Simulation summary

At the MACE-MPA-0 (machine-learned potential) level, tetragonal Ni₂La₂O₅ (101) (P4₂/m, no. 84) (8.3 Å film) shows a surface energy σ of 0.8 J m-2. At the WC level, the (11-20) surface of PtAg3 (R-3m) (4.2 Å film) (remark: doubtful: it includes the strain energy of another functional's geometry) shows a surface energy σ of 1.7 J m-2. At the HISS level, tetragonal AgBa₅ (110) (P4/mmm, no. 123) (8.8 Å film) (remark: doubtful: it includes the strain energy of another functional's geometry) shows a surface energy σ of 0.3 J m-2. At the hybrid DFT (HSE06) level, tetragonal Al₂CuPtRu₂ (110) (P4/mmm, no. 123) (4.3 Å film) shows a calculated energy band gap of 0.0 eV. According to hybrid DFT (HSE06), tetragonal Ir₈Mo (100) (I4/mmm, no. 139) (16.3 Å film) has a calculated energy band gap of 0.0 eV. At the DFT (r2SCAN) level, tetragonal Ag₃Te₂ (P4̄2₁m, no. 113) shows a lattice constant a of 7.126 Å, a lattice parameter c of 5.171 Å, a crystal density of 7.320 g/cc, a mean NN distance of 2.836 Å and a min. internuclear distance of 2.820 Å. According to DFT (r2SCAN), palladium at the cobalt position (site 4 of 4) in rhombohedral Co₈Ge₅Si₃ (R3, no. 146) (1 in 16) has a DOS near E_F (about ±0.4 eV) of 0.362 states/eV per atom. At the DFT (r2SCAN) level, cubic TiSe₂ (Fd3̄m, no. 227) shows a ΔH_f of -1.3 eV/atom. According to DFT (PBEsol), orthorhombic AgSbSe (Pnma, no. 62) has a volume per atom of 28 Å³ per atom. At the MS1 level, a 2D slab of monoclinic Pb₂CaBr₆ (C2/m, no. 12) (1 layer) shows a VBM depth below vacuum of 7.1 eV. At the r2SCAN+D3(BJ) level, trigonal PtSrBa (P3m1, no. 156) (remark: doubtful) shows an average Fermi velocity of 4.080 10⁵ m/s. According to DFT (r2SCAN), V substituting for Ti in TiW7 (P4/mmm) (1 in 4) has a lattice constant a of 4.469 Å, a lattice parameter c of 6.319 Å, a mean dopant–neighbour distance over the 8 closest atoms of 2.714 Å and a relative change in mean atomic volume of -0.370 %. According to PBEsol+DMFT, trigonal SnGa₂Mn₂ (0001) (P3̄m1, no. 164) (14.9 Å film) has a highest long-lived on-site d-electron moment in the paramagnetic (PM) phase of 2.822 μ_B and a largest instantaneous d-shell moment m_inst of 3.145 μ_B. According to WC, tetragonal NiMgSi (P4/nmm, no. 129) has a DOS near E_F (about ±0.2 eV) of 0.512 states/eV per atom, a G_H of 45.99 GPa, a polycrystalline Young's modulus (Hill) of 119.3 GPa, a C11 of 164.3 GPa, a C12 of 44.17 GPa and a C13 of 74.77 GPa. According to DFT-LDA, A15 Cr₃Si has a DOS near E_F (about ±0.4 eV) of 0.690 states/eV per atom. At the DFT (r2SCAN) level, a neutral phosphorus-on-gallium antisite in triclinic GaPOS₃ (P1, no. 1) (36-atom cell, from the pure elements) shows a defect formation enthalpy ΔH_f of 3.3 eV. According to DFT (r2SCAN), trigonal Mn₆CN₂ (112̄0) (P3̄1m, no. 162) (9.4 Å film) has a magnetic moment per atom of 2.0 Bohr magnetons per atom. At the hybrid DFT (HSE06) level, orthorhombic AlIn₄P₂Sb₃ (010) (Imm2, no. 44) (8.8 Å film) shows a calculated minimum vertical band gap of 0.984 eV. At the SOGGA11-X level, a neutral sulfur vacancy (5-fold site) in rhombohedral AgY₃Ca₃S₈ (R3̄m, no. 166) (30-atom cell) shows a calculated maximum gap around the Fermi energy of 2.365 eV and a calculated energy separation between the highest filled and lowest empty states of 2.365 eV. According to DFT (PBEsol), In4AlP5 (I-4m2) has a bulk modulus of 71 GPa. According to DFT (r2SCAN), Li2LaSbO4 (Imma) (remark: doubtful: the cell and its end members may not have kept one structure) has a mixing energy relative to LiLaO₂ and LiSbO₂ in the P4/nmm structure of 21.18 meV atom⁻¹. According to PET-OMAD-S (machine-learned potential), sulfur at the phosphorus position (6-fold site) in hexagonal Co₆TiP₄ (P6̄m2, no. 187) (1 in 12) has a substitution energy of 0.8 eV. According to DFT (r2SCAN), the neutral lanthanum self-interstitial in cubic Ta₄LaO₁₂ (Im3̄m, no. 229) (34-atom cell) has a max. displacement of host atoms of 0.276 Å. At the hybrid DFT (HSE06) level, selenium at the oxygen position (site 1 of 2) in orthorhombic SiO₂ (Ibam, no. 72) (2.08% Se) shows a calculated maximum gap around the Fermi energy of 5.462 eV and a calculated energy separation between the highest filled and lowest empty states of 5.462 eV. In experiments on undoped SiO2 (phase not stated), the band gap is 9.0 eV (indirect). At the RPA@r2SCAN level, hexagonal Li₂CO₃ (P6₃/mmc, no. 194) shows a ΔH_f of -1.9 eV/atom. In the lab, Li2CO3 (C2/c) shows a formation enthalpy of -2.1 eV/atom (thermochemical compilation). According to hybrid DFT (HSE06), monoclinic Cu₂LaF₆ (010) (C2/m, no. 12) (8.1 Å film) has a VBM depth below vacuum of 5.4 eV. According to hybrid DFT (HSE06), rhombohedral YLaO₂ (R3̄m, no. 166) has a calculated energy separation between the highest filled and lowest empty states of 0.000 eV. At the hybrid DFT (HSE06) level, rhombohedral Sc₂PAs (112̄0) (R3̄m, no. 166) (9.4 Å film) (remark: doubtful: it includes the strain energy of another functional's geometry) shows a surface energy σ of 1.6 J m-2. According to SevenNet-l3i5 (machine-learned potential), trigonal Sn₆CuAu₂Ni₃ (P3̄1m, no. 162) has a C44 of 28.84 GPa, a Voigt-Reuss-Hill Poisson ratio ν_VRH of 0.383, a polycrystalline longitudinal sound velocity of 3.568 km s⁻¹, a S-wave velocity of the polycrystalline material of 1.555 km s⁻¹ and an elastic-constant Debye temperature T_D of 193.6 K. At the revTPSS level, orthorhombic SnPb₂S₃ (010) (Pmmn, no. 59) (18.6 Å film) (remark: doubtful: it includes the strain energy of another functional's geometry) shows a surface energy σ of 0.3 J m-2. According to DFT-LDA, hexagonal AlIn₂La₆ (101̄0) (P6̄2m, no. 189) (14.6 Å film) has a DOS near E_F (about ±0.2 eV) of 1.485 states/eV per atom. According to BEEF-vdW, a neutral nitrogen vacancy (next to 3 Al and 3 Y) in trigonal Al₂Sc₃YN₆ (P3̄m1, no. 164) (48-atom cell, from the pure elements) has a defect formation enthalpy ΔH_f of 3.1 eV.